Within r²SCAN+D3(BJ), Sc substituting for Hf in HfNbS4 in P-3m1 (1 in 4) is found to have a length of lattice vector a of 3.499 Å, a lattice parameter c of 11.54 Å, an average bond length at the dopant site (6 nearest neighbors) of 2.526 Å and a relative variation of the volume per atom of -1.629 %. Li substituting for Zn in Zn2GaAl3O8 in R-3m (1 in 4) was studied in PBE+D3(BJ) (remark: doubtful), where its total spin magnetic moment of the cell equals 0.000 μ_B and its maximum site-projected spin moment equals 0.000 μ_B. Pb on the Bi site in ZnBi in No. 61 (doped with 12.5% lead) was studied in DFT-LDA, where its length of lattice vector a equals 6.161 Å, its cell parameter along the b axis equals 7.943 Å, its lattice parameter c equals 8.068 Å, its average bond length at the dopant site (5 nearest neighbors) equals 2.854 Å and its relative variation of the volume per atom equals -3.322 %. As on the Si site (site 4 of 6) in HfZrTi2Si8 in No. 5 (1 in every 24 substituted) was studied in DFT (PBE), where its electronic DOS in a window of about ±0.4 eV centered on the Fermi energy equals 0.313 states/eV per atom. The (100) surface plane of tetragonal SrTiO3 in No. 140 (11.0 Å thick) was studied in rev-vdW-DF2 (remark: doubtful: it includes the strain energy of another functional's geometry), where its surface energy equals 1.28 J/m2. The (100) surface plane of MnVO4 in No. 65 (9.4 Å thick) was studied in DFT-LDA, where its calculated electronic band gap equals 0.00 eV. A two-dimensional crystal of HfSn3S8 in No. 12 (2 layers thick) was studied in PBE+D3(BJ), where its ionization potential equals 6.57 eV. Within SevenNet-0 (machine-learned potential), the (100) surface plane of PtNiAl2 in No. 139 (10.4 Å thick) is found to have a surface energy of 1.01 J/m2. A two-dimensional crystal of ordered InI0.5Cl0.5 was studied in vdW-DF-cx (remark: doubtful: it includes the strain energy of another functional's geometry), where its mixing energy relative to isostructural InI and InCl sheets equals 39.43 meV atom⁻¹. Within DFT (PBEsol), a neutral Zn vacancy (site 1 of 2) in 4H-ZnS in P63mc (under -1.5% of biaxial strain in the (0001) plane, 32-atom cell) is found to have a mean radial displacement of the defect's first coordination shell (positive outward) of -0.097 Å and a largest displacement magnitude among host-lattice atoms of 0.142 Å. Measurements on InAs (F-43m) find a shear modulus of 29.5 GPa (isotropic average of measured elastic constants), a Young's modulus of 74 GPa, a C11 of 83.4 GPa (293 K), a C12 of 45.3 GPa (cubic, 298 K), a C44 of 39.5 GPa (single crystal, 293 K, ultrasonic) and a Poisson's ratio of 0.28 (polycrystal). Within PET-OMAD-S (machine-learned potential), zinc-blende InAs in F-43m is found to have a shear modulus (VRH average) of 26.31 GPa, an E_VRH of 67.94 GPa, a stiffness matrix element C11 of 76.71 GPa, a stiffness matrix element C12 of 43.05 GPa, a stiffness matrix element C44 of 35.49 GPa and an isotropic Poisson ratio (VRH) of 0.291. ordered In0.75Ga0.25Se in No. 1 was studied in PBE+D3(BJ), where its theoretical density equals 6.070 g cm⁻³, its nearest-neighbor distance averaged over all atoms equals 2.595 Å, its length of lattice vector a equals 6.097 Å, its cell parameter along the b axis equals 6.098 Å, its lattice parameter c equals 6.112 Å and its mean separation ⟨d⟩ between indium and its 4 closest neighbors equals 2.711 Å. Pt3Se4S2 in R3 was studied in DFT (PBE), where its calculated electronic band gap equals 0.00 eV. A neutral Li interstitial in zinc-blende GeC in F-43m (54-atom cell, C-rich) was studied in DFT (PBE), where its defect formation energy equals 1.93 eV. Within DFT (PBE), a neutral Fe vacancy (next to 4 Al and 4 Fe) in D03 Fe3Al (Al-rich environment, 32 atoms per supercell) is found to have a defect formation energy of 0.91 eV. Ir3Ni2PtCu3 in P31m was studied in DFT (PBEsol), where its total magnetic moment per atom equals 0.19 μB/atom. Within HSE06@PBE, a two-dimensional crystal of In6Se5S in No. 8 (2 layers thick) (remark: doubtful) is found to have an electron affinity χ of 4.44 eV. CaAg in R-3m was studied in DFT (PBE), where its bulk modulus B_0 equals 36 GPa. Within WC, the (100) surface plane of PtNiGe2 in No. 31 (5.4 Å thick) is found to have an electron work function of 4.63 eV. Within PW91, the (11-20) surface plane of Li2CuAlAs2 in No. 160 (8.3 Å thick) is found to have an electron affinity χ of 3.41 eV. Al on the Sn site in half-Heusler HfNiSn in No. 216 (1 in every 8 substituted) was studied in DFT (PBE), where its length of lattice vector a equals 6.099 Å, its average bond length at the dopant site (4 nearest neighbors) equals 2.598 Å and its relative variation of the volume per atom equals -0.774 %. Within PBEsol+D3(BJ), a (110)-cut slab of BaCl2 (around 10 angstroms thick, outermost barium swapped out for lead) is found to have an ionization potential of 6.84 eV. Within PET-OMAD-S (machine-learned potential), the (110) surface of SrMgSe2 in P4/mmm (8.9 Å film) is found to have a surface energy of 0.27 J/m2. Within DFT-LDA, PdAu in No. 221 (remark: doubtful) is found to have an electronic DOS in a window of about ±0.2 eV centered on the Fermi energy of 0.649 states/eV per atom. The (11-20) surface plane of ilmenite-type CdSnO3 (5.5 Å thick) was studied in DFT (r2SCAN), where its nearest-neighbor distance averaged over all atoms equals 2.045 Å, its height difference between the highest and lowest nuclei in the film equals 4.579 Å and its minimum distance between any two atoms equals 1.986 Å. Within WC, a neutral Pt interstitial in SrPtSi in P213 (24-atom cell, from the pure elements) (remark: doubtful: it includes the strain energy of another functional's geometry) is found to have a defect formation energy of 0.92 eV. Within DFT (PBEsol), cubic perovskite CsSnBr3 is found to have a volume per atom of 38.6 Å³ per atom. Within DFT (PBE), the (11-20) surface plane of PtSb2 in No. 164 (7.9 Å thick) is found to have an electron work function of 4.56 eV. Within LAK, Fe2MoNi2 in No. 12 (remark: doubtful) is found to have an electronic DOS in a window of about ±0.4 eV centered on the Fermi energy of 0.781 states/eV per atom, a spin polarisation near the Fermi level of -43.22 % and a maximum site-projected spin moment of 2.882 μ_B. The (001) surface plane of B20 CoGe (9.3 Å thick) was studied in DFT (PBEsol) (remark: doubtful: it includes the strain energy of another functional's geometry), where its surface energy equals 1.60 J/m2. Within WC, K3RbPd6Te8 in No. 5 (remark: doubtful: it includes the strain energy of another functional's geometry) is found to have a ΔE_mix vs. Fddd Rb2Pd3Te4 and Fddd K2Pd3Te4 of 0.626 meV atom⁻¹. Within DFT (PBEsol), Zn on the Ag site (site 1 of 2) in orthorhombic Ag3Sn (1 in every 24 substituted) is found to have a ΔE_sub of 0.24 eV.